Simulation summary

Formula, Space group, Case, Method, Remark, Result, experiment
KNb₆Te₈, "P-3, #147", -, r²SCAN+rVV10, -, volume per atom 24.8 Å³/atom, -
InMo₃N₅, "Cm, #8", -, DFT-r2SCAN, -, maximum local magnetic moment 0.34 μB; μ_0M_s 0.00 T; absolute DOS spin polarization at EF 0.00 %; min(E_non-FM) − EFM -6 meV per magnetic atom, -
Ti3Mn5Al, P63/mcm, -, DFT-PBEsol, -, theoretical density 6.51 g/cm^3; E_compound − E_competing phases 11 meV/atom; DOS(EF) 1.04 per eV per atom, -
Cd3SeS2, Cc, -, r²SCAN+rVV10, -, bulk modulus B0 60 GPa, -
HfMnNiZn₂Ge₄, "Cmcm, #63", -, DFT-r2SCAN, -, formation energy -0.23 eV/atom, -
ordered LiMg₀.₅Zn₀.₅P, "P-4m2, #115", (112) slab, DFT-r2SCAN, -, surface energy 0.75 J m⁻², -
NiSc₂SbO₆, "P-1, #2", -, r²SCAN+U+rVV10, -, formation energy -2.63 eV/atom, -
CaMoO₃, "Pnma, #62", -, DFT-HSE06, -, calculated direct gap Eg^dir 1.39 eV; theoretical density 5.17 g/cm^3; E_compound − E_competing phases 27 meV/atom, "density = 5.171 g/cm³ (perovskite type, X-ray cell volume)"
AgNiPd₃Se₄, "P2₁, #4", "(101) slab, no spin", DFT-r2SCAN, -, surface energy 0.56 J m⁻², -
GeSb₂Se₅, "P2₁/m, #11", -, HSE06+D3, -, calculated energy band gap 1.03 eV, -
ScNi₂Al, "Pnma, #62", -, DFT-r2SCAN, -, formation energy -0.50 eV/atom, -
Zr₂Nb₂Mn₆ZnGa, "P-3m1, #164", -, DFT-r2SCAN, -, net magnetization 0.00 μB per atom, -
AcS₂, "P-1, #2", start: r²SCAN, derived from DFT (r²SCAN), -, r2SCAN mean-field band gap underlying one-shot GW 0.98 eV, -
CaCSbF, C2/m, -, DFT-r2SCAN, -, volume per atom 21.1 Å³/atom, -
NbCr₄Al₈, "I4/mmm, #139", -, DFT-r2SCAN, -, bulk modulus B0 111 GPa, -
Cu₂Zn₂O₃, "P2, #3", -, DFT-r2SCAN, -, calculated energy band gap 0.24 eV, -
Y₂MoO₅, "Pnma, #62", -, DFT-r2SCAN, -, theoretical density 5.29 g/cm^3; E_compound − E_competing phases 161 meV/atom; cohesive energy of the solid 6.62 eV/atom, -
CsWN₂, "Fd-3m, #227", -, DFT-r2SCAN, -, density of W d states at the Fermi level 1.05 per eV per W atom, -
Hf₄S₅, "I4/m, #87", -, r²SCAN+rVV10, -, calculated energy band gap 0.00 eV, -
LaYSnSe₅, "Pmc2₁, #26", no spin, r²SCAN+rVV10, -, theoretical density 6.23 g/cm^3; cohesive energy of the solid 4.78 eV/atom; DOS(EF) 0.035 per eV per atom, -
SrCa5Mn2As2F10, R-3m, -, r²SCAN+U, -, volume per atom 16.4 Å³/atom, -
Cr₃Co₂SiC, "Fd-3m, #227", -, DFT-r2SCAN, the magnetic order is undecided, net magnetization 0.84 μB per atom, -
Ba₃Ni₂O₅, "P4/nmm, #129", -, r²SCAN+U, -, net magnetization 0.00 μB per atom, -
Nb₂Fe, "Cmmm, #65", -, DFT-r2SCAN, -, net magnetization 0.38 μB per atom, -
TiMo4Mn3, R-3m, (12-32) surface, DFT-r2SCAN, -, surface energy 2.44 J m⁻², -
Ti₃Ta₃Mn₆Ge₂Si₄, "P-62m, #189", -, DFT-r2SCAN, -, bulk modulus B0 148 GPa, -
ordered GaTe₀.₅Se₀.₅, "R3m, #160", -, DFT-HSE06, -, calculated direct gap Eg^dir 1.20 eV, "GaTe0.5Se0.5 (alloy, monoclinic, C2/m): band gap = 1.8 eV (nanostructure, photoluminescence)"
GdScV₂Ge₂, "I4mm, #107", -, DFT-r2SCAN, the magnetic order is undecided, net magnetization 1.22 μB per atom, -
CdFeInO4, Imma, -, r²SCAN+U, -, bulk modulus B0 156 GPa, -
Sc₂MoN₄, "Fd-3m, #227", -, DFT-r2SCAN, -, theoretical density 4.73 g/cm^3; cohesive energy of the solid 6.01 eV/atom, -
Sc₂GaTiO₆, "Pna2₁, #33", -, DFT-HSE06, -, volume per atom 11.6 Å³/atom, -
Cr₂InAs₃, "P-3m1, #164", -, r²SCAN+rVV10, -, volume per atom 18.6 Å³/atom, -